formula	symmetry	experiment	method	volume [Å³ per atom]
BaZrF6	Fm-3m	BaZrF6 (Cmme): volume 15.02 Å³/atom (293 K, diffraction)	r²SCAN	24.6
cubic TaCo$_6$Zn	Fm$\bar{3}$m, #225	-	r²SCAN	11.8